Calculated properties

| Crystal | Space group | experiment | Theory | Cell volume per atom [Å³/atom] |
|---|---|---|---|---|
| HfGeO4 | P21212 | HfGeO4 (I41/a): volume 10.34 Å³/atom (diffraction) | DFT (r2SCAN) | 11 |
| ordered MgHf0.5Ti0.5O3 | R3, no. 146 | - | N12 | 10 |